First-principles data

r2SCAN+U predicts that W12In11MgO48 [Amm2] has an elastic shear modulus of 89 GPa and an elastic modulus (E) of 234 GPa. r2SCAN predicts that Ga2InAu2 [P6_3/mmc] has a calculated energy gap of 0.0 eV. r2SCAN predicts that the L21 AlTiCu2 (110) surface (remark: on (110), N next to Ti, H to Cu and Ti) has a dissociation barrier of adsorbed NH3 (r2SCAN) of 1.00 eV, a r²SCAN transition state energy for dissociative chemisorption of NH3 of -0.318 eV and a r2SCAN dissociative adsorption energy of NH3 (adjacent fragments) of -1.66 eV. As measured, Nb2O5 (monoclinic) has a density of 4.6 g/cm³. As measured, Nb2O5 (phase not stated) has a cohesive energy of 6.79 eV per atom. r2SCAN gives N-niobium pentoxide a ρ_calc of 4.46 g/cm3, an E_compound − E_competing phases of -71 meV/atom and a cohesive energy E_c of 6.75 eV atom⁻¹. r2SCAN predicts that InBiTe [Pnma] has a formation energy E_f of the most favorable swap defect between two different elements of 0.65 eV. r2SCAN predicts that SnNi16Mn15 [Fm-3m] has an elastic shear modulus of 41 GPa and an elastic modulus (E) of 112 GPa. r2SCAN predicts that TmNb2B6 [P6/mmm] (remark: 4f moments left out) has a magnetic moment of 0.0 μ_B/atom. an optimally tuned hybrid (PBE-based, with a spin-orbit correction) predicts that ε-silver vanadium oxide [C2/m] has a calculated direct–fundamental bandgap difference (optimally tuned hybrid functional) of 0.21 eV. RPBE gives the (110) surface of TiFe [Pm-3m] an O adsorption energy (RPBE) of -2.141 eV. r2SCAN+rVV10 predicts that MgGaO4B [Pnma] has a compression modulus of 168 GPa. a learned potential, on slabs that it relaxed and DFT didn't gives La5C2I9 [P-1] a Wulff-averaged surface energy from slabs optimized by a machine learning interatomic potential without DFT relaxation of 0.282 J m⁻², a Wulff area fraction of the main facet family from slabs relaxed with a machine-learning potential but not with DFT of 19 %, an equilibrium crystal shape (ECS) flatness (slabs relaxed by ML potential, not DFT) of 1.09, an elongation of the Wulff polyhedron based on surface slabs relaxed by a machine-learned force field instead of DFT of 1.15 and a sphericity of the equilibrium crystal shape from slabs relaxed with a machine-learning potential rather than DFT of 0.91. r2SCAN+rVV10 predicts that In16SiAs15 [I-43m] has a ρ_calc of 5.53 g/cm3, an E_compound − E_competing phases of 32 meV/atom, a cohesive energy E_c of 3.21 eV atom⁻¹ and a DOS at E_F of 0.17 per eV per atom. the study of a defect in HSE06 (in r2SCAN+rVV10's lattice) predicts that an interstitial Co atom in Ti3Pb2O8 [C2/m] has a HSE06 trap depth of the deepest defect level, relative to the nearest band edge of 0.75 eV. r2SCAN predicts that the Co4Ti3Mg (11-20) surface [R-3m] (remark: on (11−20), N next to Ti, H to Co, Mg and Ti) has a r2SCAN dissociative adsorption energy of NH3 (adjacent fragments) of -2.21 eV. HSE06 predicts that Bi2Sr5Te2S6 [P-3m1] has a calculated minimum direct band gap of 1.60 eV. r2SCAN predicts that GaTcGe [I4/mmm] has a cell volume per atom of 16 Å³ per atom. r2SCAN+rVV10 predicts that Cu2MnTe3 [Pmmn] has an exfoliation energy (E_exf) of 23.0 meV/Å² and an exfoliation energy E_exf (dispersion term omitted) of 7.66 meV/Å². r2SCAN predicts that a neutral O vacancy in IrY2O6 [P2_12_12_1] has a vacancy-induced change in total magnetic moment of 0.08 Bohr magnetons. r2SCAN gives the (130) surface of Zr4BeN2 [Cmcm] a specific surface energy of 1.9 J m⁻². In experiments on Ga2La (P6/mmm), the formation enthalpy is -208 kJ/mol, or -0.717 eV per atom (give or take 0.025, by direct synthesis calorimetry). PBEsol predicts that Ga2La [P6/mmm] has a formation energy of -0.7 eV atom⁻¹. r2SCAN gives an interstitial H atom in AlPt6Ge [I-42m] a binding energy of a single interstitial H atom of -0.52 eV, a volume change on inserting one H atom of 5.0 Å³ and a change in total magnetic moment of the cell on adding one H atom of 0.00 Bohr magnetons. HSE06 gives palmierite-type strontium orthovanadate a Heyd–Scuseria–Ernzerhof (HSE06) bulk modulus B of 87 GPa, a shear modulus (HSE06) of 34 GPa and a modulus of elasticity (HSE06) of 91 GPa. r2SCAN predicts that the (001) surface of Tc3Fe9Co [P1] has a specific surface energy of 2.7 J m⁻². r2SCAN predicts that a neutral Bi vacancy in MgBiLiO4 [Imma] has a vacancy-induced change in total magnetic moment of 1 Bohr magnetons. r2SCAN predicts that the IrMgCa2O6 (10-1) surface [P2_1/c] has a specific surface energy of 1.4 J m⁻². r2SCAN+rVV10 gives HgGa4Sb4Te [Imm2] a magnetic moment of 0.0 μ_B/atom. r2SCAN predicts that anti-Ruddlesden-Popper Sr4P2O [I4/mmm] has a compression modulus of 54 GPa. r2SCAN gives Ga6PtRu5 [Immm] a r²SCAN adsorption energy of H of -0.53 eV. r2SCAN, with faces that a learned potential relaxed and DFT didn't gives Ta2Sb4O11 [P-1] an E_f (5 nm NP, from slabs relaxed by MLIP, not DFT) of -2.007 eV atom⁻¹. HSE06 gives Sn3Zn2O8 [P6_3mc] a cell volume per atom of 12 Å³ per atom. PBEsol predicts that the (210) surface of Ti3AuN [Pm-3m] has a specific surface energy of 2.6 J m⁻². HSE06 gives aluminum arsenate [I-4] a calculated minimum direct band gap of 6.61 eV and a calculated band-gap energy (incl. SOC) of 6.61 eV.